formula; symmetry; system; functional; result; experiment
A15 SnV₃; Pm-3n; under biaxial strain of -0.5% in the (001) plane; DFT-r2SCAN; cell volume per atom 14.9 Å^3/atom; unstrained SnV3 (Pm-3n): volume 15.35 Å³/atom (diffraction)
WTa₂GeSi₅; C2; -; DFT-r2SCAN; cell volume per atom 14.3 Å^3/atom; -
Rb₃FrI₄; Cmmm; -; DFT-r2SCAN; electron effective mass m* 0.34 m_e; -
GaIn4As5; Imm2; -; DFT-PBEsol; cell volume per atom 27.0 Å^3/atom; -